At the HSE06 hybrid DFT level, Zr2N2Se in P6_3/mmc shows a calculated smallest direct gap of 2.49 eV and a calculated band-gap energy (incl. SOC) of 1.13 eV. At the r²SCANh level, Ag2SiS3 in P2_1/c shows a calculated smallest direct gap of 2.70 eV, a calculated band-gap energy (incl. SOC) of 2.49 eV, a ρ of 4.37 g/cc and a signed distance to the hull of all other phases (positive above) of 1 meV per atom. Experimentally, it has a density of 4.3988 g/cm³ (monoclinic, calculated from X-ray cell). According to r²SCAN+rVV10, GaZn2AgSe4 in I-42m has a calculated smallest direct gap of 1.26 eV. At the r²SCAN+rVV10 level, Pb2SbI in R-3m shows a calculated smallest direct gap of 0.17 eV. According to HSE06 hybrid DFT, RbTl3I6O18 in P-1 has a calculated smallest direct gap of 3.29 eV and a calculated band-gap energy (incl. SOC) of 3.18 eV. According to HSE06 hybrid DFT, TaSbO4 in Pnna has a calculated smallest direct gap of 4.16 eV, a calculated band-gap energy (incl. SOC) of 4.14 eV, a ρ of 7.41 g/cc and a signed distance to the hull of all other phases (positive above) of -25 meV per atom. In experiments on TaSbO4 (stibiotantalite, Pna21), the density is 7.46 g/cm³. In experiments on TaSbO4 (Pna21), the band gap is 3.7 eV (powder, diffuse reflectance). At the HSE06 hybrid DFT level, Sr3BiP in P21/c shows a calculated smallest direct gap of 0.99 eV and a calculated band-gap energy (incl. SOC) of 0.64 eV. According to HSE06 hybrid DFT, chalcopyrite AlLiTe2 has a calculated smallest direct gap of 3.09 eV and a calculated band-gap energy (incl. SOC) of 2.85 eV. At the HSE06 hybrid DFT level, ZrAl4O8 in C2/m shows a calculated smallest direct gap of 5.08 eV, a ρ of 3.89 g/cc and a signed distance to the hull of all other phases (positive above) of 68 meV per atom. At the HSE06 hybrid DFT level, ZnCdSi2As4 in I-4 shows a calculated smallest direct gap of 1.70 eV. At the HSEsol level, PbAl2Te4 in P4/nbm shows a calculated smallest direct gap of 1.82 eV, a ρ of 5.91 g/cc and a signed distance to the hull of all other phases (positive above) of 5 meV per atom. At the HSE06 hybrid DFT level, As2Te3 in P2_1/c shows a calculated smallest direct gap of 1.29 eV and a calculated band-gap energy (incl. SOC) of 1.07 eV. Experiment gives it a band gap of 1.0 eV. At the HSE06 hybrid DFT level, příbramite (CuSbSe2) in Pnma shows a calculated smallest direct gap of 1.29 eV and a calculated band-gap energy (incl. SOC) of 1.18 eV. Measurements on it find a band gap of 1.09 eV (approximate value). At the HSE06 hybrid DFT level, ZnTe shows a calculated smallest direct gap of 2.30 eV and a calculated band-gap energy (incl. SOC) of 1.99 eV. In experiments on it, the band gap is 2.25 eV (cubic, 300 K) and the band gap is 2.28 eV (cubic, 300 K, direct). At the HSE06 hybrid DFT level, C4H6O5N6 in P21 shows a calculated smallest direct gap of 3.35 eV. At the HSE06 hybrid DFT level, Re2Pr3O9 in P-1 (remark: 4f levels left out) shows a calculated smallest direct gap of 1.32 eV. At the HSE06 hybrid DFT level, Ca2P2S6 in P21/c shows a calculated smallest direct gap of 4.26 eV. At the HSE06 hybrid DFT level, M'-TaYO4 shows a calculated smallest direct gap of 6.15 eV, a calculated band-gap energy (incl. SOC) of 5.74 eV, a ρ of 7.53 g/cc and a signed distance to the hull of all other phases (positive above) of -61 meV per atom. When TaYO4 (P2/c) is measured, the optical gap is 5.1 eV (at an unstated temperature, from absorption and luminescence, on a powder). When TaYO4 (C2/c) is measured, the band gap is 5.0 eV (transmittance). When TaYO4 (M' monoclinic, P2/c) is measured, the density is 7.55 g/cm³ (lightly doped phosphor). At the HSE06 hybrid DFT level, CdCu2SiSe3S in Pmn2_1 shows a calculated smallest direct gap of 1.82 eV and a calculated band-gap energy (incl. SOC) of 1.79 eV. According to HSE06 hybrid DFT, Ti3Pb2O8 in C2/m has a calculated smallest direct gap of 3.10 eV. At the r²SCANh level, CoAs2O6 in P-31m shows a calculated smallest direct gap of 3.50 eV, a calculated band-gap energy (incl. SOC) of 3.47 eV, a ρ of 5.75 g/cc and a signed distance to the hull of all other phases (positive above) of -56 meV per atom. At the HSE06 hybrid DFT level, Pd3P2S8 in P-3m1 shows a calculated smallest direct gap of 2.79 eV and a calculated band-gap energy (incl. SOC) of 2.54 eV. As measured, Pd3P2S8 (P-3m1) has a band gap of 2.2 eV. According to HSE06 hybrid DFT, half-Heusler SnPdZr has a calculated smallest direct gap of 1.46 eV. At the HSE06 hybrid DFT level, ScY2N3 in C2/m shows a calculated smallest direct gap of 1.59 eV, a ρ of 5.44 g/cc and a signed distance to the hull of all other phases (positive above) of 56 meV per atom. At the HSE06 hybrid DFT level, PrLuSe3 in Pnma (remark: 4f levels left out) shows a calculated smallest direct gap of 2.88 eV. At the HSE06 hybrid DFT level, Sm2Hf2O7 in Fd-3m (remark: 4f levels left out) shows a calculated smallest direct gap of 5.22 eV and a calculated band-gap energy (incl. SOC) of 5.13 eV. At the HSE06 hybrid DFT level, rock-salt ZnO in Fm-3m shows a calculated smallest direct gap of 3.92 eV, a ρ of 6.92 g/cc and a signed distance to the hull of all other phases (positive above) of 132 meV per atom. In the lab, it shows a density of 6.91 g/cm³ (rock salt). In the lab, ZnO (P63mc) shows a band gap of 3.3 eV (298 K). At the HSE06 hybrid DFT level, V4Ag3O12 in P2/c shows a calculated smallest direct gap of 1.37 eV. According to HSE06 hybrid DFT, GaSiO3 in I4_1/a has a calculated smallest direct gap of 4.41 eV and a calculated band-gap energy (incl. SOC) of 4.39 eV. At the HSE06 hybrid DFT level, ordered inverse spinel TiMn2O4 shows a calculated smallest direct gap of 2.97 eV, a ρ of 4.55 g/cc and a signed distance to the hull of all other phases (positive above) of -3 meV per atom. Experimentally, it has a density of 4.49 g/cm³ (α, slowly cooled). At the HSE06 hybrid DFT level, Pb3V2O8 in R-3m shows a calculated smallest direct gap of 4.36 eV. At the HSE06 hybrid DFT level, ZnMg2O3 in Cmc2_1 shows a calculated smallest direct gap of 4.31 eV.